Computed values

| Formula | Symmetry | System | observed | Method | Remark | Result |
|---|---|---|---|---|---|---|
| Cu<sub>3</sub>TlS<sub>2</sub> | P2<sub>1</sub>/c | - | - | strained cells' stresses (r2SCAN) | - | longitudinal modulus M passed to AMSET 67 GPa |
| Al<sub>2</sub>MgSiAs<sub>4</sub> | P-42m | - | - | DFT (r2SCAN) | - | theoretical density 3.65 g/cm^3; energy relative to competing phases 58 meV atom⁻¹; E<sub>coh</sub> 3.60 eV/atom |
| CuPd<sub>3</sub>H<sub>4</sub> (110) | Pbam | - | - | DFT (r2SCAN) | - | surface formation energy 0.56 J m⁻² |
| hafnium disilicide | P6<sub>2</sub>22 | - | HfSi2 (Cmcm): linear thermal expansion coefficient = 8.6 10⁻⁶/K (298 K) | a learned potential, quasi-harmonic to first order, on a structure that the potential relaxed and DFT didn't | - | orientationally averaged coefficient of linear thermal expansion α at 300 K from a machine-learned interatomic potential 9.3 ppm/°C; average linear CTE (300–1000 K, MLIP) 10.0 ppm/°C; average Grüneisen parameter at 300 K from a machine-learning potential 1.73; α<sub>V</sub> K<sub>T</sub> (300 K, ML potential) 4.03 MPa/K; a-axis CTE at 300 K (MLIP) 9.2 ppm/°C; b-axis CTE at 300 K (ML potential) 9.2 ppm/°C |
| chalcopyrite MgSiN2 | I-42d | temperature: 300, grain: 20 | MgSiN2 (Pna21): thermal conductivity = 23 W/(m K) (polycrystal, 300 K) | r2SCAN+rVV10 | - | c-axis κ<sub>lat</sub> at 300 K from first-principles Boltzmann transport (r²SCAN) 59.51 W/(m K) |
| HfBiLa<sub>2</sub>O<sub>4</sub> | P4/mmm | - | - | DFT (r2SCAN) | - | total magnetic moment per atom 0.00 Bohr magnetons per atom |
| Cs<sub>2</sub>Cl | P-3m1 | spin-orbit: if heavy | - | phonons alone in r2SCAN, at 300 K | relaxed again to a volume 8% larger than its try's | r2SCAN electron-phonon resistivity at 300 K, SOC-corrected where applicable 11.05 uOhm cm; conduction-electron mean free path at 300 K calculated with r2SCAN plus any correction for spin-orbit interaction 56.1 nm |
| Be<sub>2</sub>CuBS<sub>4</sub> | I-42m | temperature: 300 | - | Boltzmann equation in the hybrid HSE06 | - | average κ<sub>L</sub> at 300 K (HSE06, BTE) 21.16 W/(m K); lowest principal lattice thermal conductivity (LTC) at 300 K from an HSE06 phonon BTE calculation 20.70 W/(m K); max/min LTC anisotropy at 300 K (DFT-HSE06 + BTE) 1.07; mean relative phonon linewidth at 300 K (BTE, HSE06) 0.81 %; relative coherence contribution to the lattice thermal conductivity at 300 K (BTE, HSE06) 0.98 % |
| In<sub>4</sub>CaTe<sub>3</sub> (110) | I4/mcm | - | - | DFT (r2SCAN) | - | surface formation energy 0.22 J m⁻² |
| Al<sub>4</sub>Si | I4/m | - | - | r2SCAN, from the Fermi surface | - | directionally averaged Drude plasma energy 11.36 eV |
| HfPtO<sub>4</sub> | P2/m | temperature: 300 | - | Boltzmann equation in r2SCAN | - | Tr(κ<sub>L</sub>)/3 at 300 K from DFT (r2SCAN) and the Boltzmann transport equation 22.15 W/(m K); smallest principal value of the lattice thermal conductivity tensor at 300 K calculated with the r²SCAN functional 3.62 W/(m K); ratio of the largest to the smallest principal lattice thermal conductivity at 300 K calculated with r2SCAN 13.5; mean fractional phonon linewidth ⟨Γ/ω⟩ at T = 300 K from r²SCAN 0.9 %; Wigner coherence term as a fraction of the total lattice thermal conductivity at 300 K (r2SCAN, Boltzmann transport) 1.00 % |
| Rb2RuAs2 | Ibam | - | - | DFT (r2SCAN) | - | site magnetic moment (max.) 0.52 μ_B; saturation magnetization 0.00 T; absolute value of the spin polarization at E<sub>F</sub> 0.00 %; energy by which FM order is favored over the best competing order -14 meV per magnetic atom |
| Hf<sub>3</sub>TeSe<sub>5</sub> | P31m | - | - | r2SCAN+rVV10 | - | theoretical density 7.38 g/cm^3; energy relative to competing phases 7 meV atom⁻¹; E<sub>coh</sub> 5.45 eV/atom |
| Sc<sub>3</sub>ON<sub>2</sub> | Immm | - | - | DFT (r2SCAN) | - | K<sub>0</sub> 206 GPa |
| PdCu3 | I4/mmm | (116) surface | - | DFT (r2SCAN) | - | surface formation energy 1.69 J m⁻² |
| SnBiLiS<sub>4</sub> | P4/nnc | - | - | r2SCAN+rVV10 | - | total magnetic moment per atom 0.00 Bohr magnetons per atom |
| Al<sub>2</sub>Os<sub>2</sub>RuGe<sub>3</sub> | P-4n2 | - | - | DFT (r2SCAN) | - | computed VBM–CBM gap 0.70 eV |
| Sn<sub>2</sub>SbO<sub>6</sub> | P4<sub>2</sub>/mnm | - | - | DFT (r2SCAN) | - | lowest of the three principal plasma energies 2.45 eV; principal plasma energy ratio ħω_p,mid/ħω_p,max 1; planar-surface α<sub>s</sub> 74 %; visible light transmission (VLT) at 200 nm film thickness 4 %; plasmonic quality factor −ε<sub>1</sub>/ε<sub>2</sub> at 555 nm 0.00; reflectivity R(λ = 555 nm) 12 % |
| RhLiGeO<sub>4</sub> (101) | Imma | - | - | DFT (r2SCAN) | - | surface formation energy 1.27 J m⁻² |
| SnZnCs<sub>2</sub>Te<sub>4</sub> | C2/c | - | - | r2SCAN+rVV10 | - | formation energy -0.81 eV/atom |
| ZnPtSc | Cmcm | - | - | DFT (r2SCAN) | - | e-ph-limited resistivity at 300 K, minimised over current direction 9.09 uOhm cm; ρ<sub>max</sub>/ρ<sub>min</sub> over crystal directions 2.66; phonon-limited resistivity at 77 K from the Ziman formula (r2SCAN) 2.47 uOhm cm; temperature coefficient of resistivity (TCR) due to electron-phonon scattering at 300 K, calculated with r2SCAN 0.359 % per K; r2SCAN Drude scattering time τ at 300 K 13.6 fs; r2SCAN plasma frequency 4.96 eV |
| LiZr3Co3SnBi2 | P3m1 | (10-14) surface, no spin | - | r2SCAN+rVV10 | may be polar | surface formation energy 1.82 J m⁻² |
| Mn<sub>5</sub>Co<sub>3</sub>O<sub>9</sub> | P2<sub>1</sub> | - | - | r2SCAN+U | - | theoretical density 4.90 g/cm^3; energy relative to competing phases 117 meV atom⁻¹ |
| Sn<sub>2</sub>SbAs | R-3m | - | - | DFT (PBEsol) | - | total magnetic moment per atom 0.00 Bohr magnetons per atom |
| CuLuO<sub>2</sub> | P4<sub>2</sub>/mmc | - | - | r2SCAN, with a core hole | - | average O 1s binding energy (core-hole method) 529.76 eV; ΔE<sub>B</sub> of O 1s (max − min over sites) 0.00 eV |
| alpha-selenious anhydride (201) | - | - | - | r2SCAN+rVV10 | - | ionization energy 7.81 eV |
| V2TcC | R-3m | spin-orbit: if heavy | - | isotropic Eliashberg theory in r2SCAN | - | superconducting transition temperature from isotropic Eliashberg theory 4.7 K |
| W<sub>4</sub>N<sub>8</sub>H<sub>7</sub> | R3m | - | - | rev-vdW-DF2 | - | formation energy -0.50 eV/atom |
| GaTiSi | Cmcm | spin-orbit: if heavy | - | DFT (r2SCAN) | - | electrical resistivity of a square nanowire 8 nm wide at 300 K (r2SCAN, with any SOC correction) 27.7 uOhm cm |
| Al<sub>2</sub>KGeAs | P3m1 | - | - | r2SCAN+rVV10 | - | theoretical density 3.32 g/cm^3; energy relative to competing phases -21 meV atom⁻¹; E<sub>coh</sub> 3.54 eV/atom |
| GaNaSb<sub>4</sub> | Pnma | temperature: 300 | - | Boltzmann equation in r2SCAN+rVV10 | - | Tr(κ<sub>L</sub>)/3 at 300 K from DFT (r2SCAN) and the Boltzmann transport equation 0.81 W/(m K); smallest eigenvalue of the κ<sub>L</sub> tensor at 300 K (r2SCAN-BTE) 0.48 W/(m K); ratio of maximum to minimum directional lattice thermal conductivity at 300 K from the Boltzmann transport equation with the r2SCAN functional 3.07; mean relative phonon linewidth at 300 K (BTE, r2SCAN) 3.92 %; Wigner coherence term as a fraction of the total lattice thermal conductivity at 300 K (r2SCAN, Boltzmann transport) 14.05 % |
| NiBeO<sub>2</sub> | P3m1 | - | - | r2SCAN+U | - | volume per atom 8.4 Å3/atom |